With PET-OMat-S (machine-learned potential), we obtain for B3P2As [Pmm2, orthorhombic] a cell volume per atom of 12 A^3/atom.
Calculations on Ge5Si4C [Imm2, orthorhombic] (at 5 GPa) with PET-OMat-S (machine-learned potential) yield a cell volume per atom of 19 A^3/atom.
Calculations on C18H10Br2N2O4 [P21/c, monoclinic] (at 2 GPa) with r2SCAN+D3(BJ) yield a cell volume per atom of 10 A^3/atom. Experiment gives C18H10Br2N2O4 (P21/c) at ambient pressure a volume of 11.17 Å³/atom (298 K, diffraction).
With vdW-DF, we obtain for IrRu [P-3m1, trigonal] (-3% biaxial strain in the (0001) plane) a cell volume per atom of 14 A^3/atom.
Calculations on Ti3Pt3Si2Ge [P-6] with MACE-MPA-0 (machine-learned potential) yield a cell volume per atom of 15 A^3/atom.
Calculations on Ti6ZrHfN8 [Fmmm, orthorhombic] with PET-OMAD-S (machine-learned potential) yield a cell volume per atom of 10 A^3/atom.
Calculations on Ga2Au2LaMg2 [R-3m, rhombohedral] with r2SCAN meta-GGA yield a cell volume per atom of 21 A^3/atom.
Calculations on AlCuRu2 [P2/m, monoclinic] with OFR2 yield a cell volume per atom of 13 A^3/atom.
With DFT-LDA, we obtain for hexagonal Ge2Bi2Te5 a cell volume per atom of 30 A^3/atom.
Calculations on PtReSe2Te2 [P-3m1, trigonal] with r2SCAN+rVV10 yield a cell volume per atom of 23 A^3/atom.
Calculations on Sc4NiPt2Cu [R-3m] with PET-OMat-S (machine-learned potential) yield a cell volume per atom of 17 A^3/atom.
With PET-OMat-S (machine-learned potential), we obtain for Ba2AuCuAs2 [P-6m2] (at 2 GPa) a cell volume per atom of 26 A^3/atom.
With r2SCAN meta-GGA, we obtain for B35 FeGe (+1.6% uniaxial strain along [11-20]) (remark: doubtful) a cell volume per atom of 15 A^3/atom. Measurements on unstrained FeGe (P213) find a volume of 12.89 Å³/atom (diffraction).
With MACE-MPA-0 (machine-learned potential), we obtain for PbScIO6 [P312, trigonal] a cell volume per atom of 15 A^3/atom.
With DFT (PBEsol), we obtain for guanajuatite (Bi2Se3) (-1.5% uniaxial strain along [010]) a cell volume per atom of 27 A^3/atom. When unstrained Bi2Se3 (Pnma) is measured, the volume is 28.11 Å³/atom (diffraction).
With HSE06+D3(BJ), we obtain for C10H6As4O4 [Fmmm, orthorhombic] a cell volume per atom of 15 A^3/atom.
Calculations on Ga7P6Sb [R3m, rhombohedral] with GFN1-xTB (tight binding) yield a cell volume per atom of 23 A^3/atom.
Calculations on Fe4LaBaO7 [I-4, tetragonal] with DFT (PBEsol) yield a cell volume per atom of 14 A^3/atom.
With r2SCAN meta-GGA, we obtain for SnZnMn6 [Pm, monoclinic] (at 4 GPa) (remark: doubtful: the cell isn't fully relaxed) a cell volume per atom of 14 A^3/atom.
With PET-OMat-S (machine-learned potential), we obtain for Ni2ScB2C [I4/mmm, tetragonal] a cell volume per atom of 10 A^3/atom.
Calculations on NbScSr2O6 [C2/m, monoclinic] with r2SCAN meta-GGA yield a cell volume per atom of 13 A^3/atom.
With HSE06 hybrid DFT, we obtain for Cu4IrTi [F-43m, cubic] a cell volume per atom of 13 A^3/atom.
Calculations on Tl2ZnTa [P4/mmm, tetragonal] with BEEF-vdW yield a cell volume per atom of 21 A^3/atom.
Calculations on Bi3CuAuCo [P-3m1, trigonal] (-1.6% biaxial strain in the (11-20) plane) with DFT (PBEsol) yield a cell volume per atom of 21 A^3/atom.